YAg8 (I4/mmm) was studied in r²SCAN, where its mean atomic volume equals 18.6 Å³ per atom.

the copper scandium indium oxide Cu16ScIn7O32 (C2) was studied in r2SCAN+U, where its magnetic moment per atom equals 0.00 Bohr magnetons per atom.

the yttrium iron boride YFe2B2 (I4/mmm) was studied in r²SCAN (remark: the magnetic order is undecided), where its magnetic moment per atom equals 0.59 Bohr magnetons per atom.

The (10-10) surface of InAl2N3 (P63mc) was studied in band alignment in G0W0 (on r2SCAN's bands), where its IP (G0W0, most stable surface) equals 6.14 eV and its G0W0 electron affinity equals 3.34 eV.

The H interstitial in Pd3Sn4 intermetallic (C2/m) was studied in r²SCAN, where its binding energy Eb of one inserted H atom equals -0.63 eV, its excess volume of the cell with one added H atom over the pristine cell equals 7.5 Å^3 and its M_tot(host cell + one H atom) − M_tot(host cell) equals 0.00 μ_B.

Within HSEsol, the cesium palladium iodide Cs2PdI6 (I4/mmm) is found to have a mean atomic volume of 40.4 Å³ per atom.

Within r²SCAN, a (111) slab of Nb6PdPt intermetallic (Pm-3) is found to have a surface energy per unit area of 2.47 J m-2.

the hafnium silicide Hf2Si (I4/mcm) was studied in r²SCAN, where its B0 equals 148 GPa.

SnB2S4 (Cccm) was studied in HSE, where its calculated Eg^dir equals 2.49 eV.

The (110) surface of ZrRh (Pm-3m) was studied in r²SCAN, where its surface energy per unit area equals 1.47 J m-2.

Within HSEsol, the magnesium zinc oxide Mg2ZnO3 (Cmc2_1) is found to have a mean atomic volume of 11.6 Å³ per atom.

Within r2SCAN+rVV10, a (11-20) slab of LiSbO3 (R3c) is found to have a surface energy per unit area of 1.86 J m-2.

Within r2SCAN+U, a (011) slab of Cr3(PO4)2 (P2_1/c) is found to have a surface energy per unit area of 0.65 J m-2.

Within G0W0@r2SCAN (with r2SCAN's spin-orbit coupling added), the zinc telluride ZnTe (P6_222) is found to have a calculated G0W0+SOC direct band gap of 1.45 eV and a calculated ΔEg (direct minus fundamental, SOC-corrected G0W0) of 0.02 eV.

A (111) slab of potassium bismuth telluride K3BiTe3 (P2_13) was studied in r2SCAN+rVV10, where its surface energy per unit area equals 0.34 J m-2.

Ti3Cd3O (Fd-3m) was studied in GGA-PBEsol, where its shear modulus G equals 49 GPa and its Young's modulus equals 130 GPa.

RbAs3O8 (C2/c) was studied in HSE, where its calculated band gap equals 4.68 eV.

Lu2GeO5 (C2/c) was studied in r2SCAN+rVV10, where its D_calc equals 7.89 g/cm^3, its E_hull (compound itself excluded from the hull) equals 39 meV per atom and its E_coh equals 6.62 eV per atom.

The (011) surface of Y2Rh2Zn (Immm) was studied in r²SCAN, where its workfunction equals 3.36 eV.

Mg6Cu2In intermetallic (P-62m) was studied in r²SCAN, where its B0 equals 54 GPa.

A (100) slab of cobalt silver nitride Co3AgN (Pm-3m) was studied in RPBE, where its RPBE-calculated hydrogen adsorption energy ΔE_H* equals -0.25 eV, its RPBE-calculated nitrogen adsorption energy ΔE_N* equals -0.19 eV and its hydrogen adsorption energy minus nitrogen adsorption energy calculated with the RPBE functional equals -0.056 eV.

the potassium magnesium antimonide KMgSb (P4/nmm) was studied in GGA-PBEsol, where its mean atomic volume equals 31.2 Å³ per atom. In experiments on it, the volume is 31.65 Å³/atom (diffraction).

Within optB86b-vdW, the titanium telluride TiTe5 (Cmcm) is found to have a heat of formation of -0.35 eV per atom.

The (0001) surface of As4SeS2 (R-3m) was studied in r2SCAN+D4, where its surface energy per unit area equals 0.14 J m-2.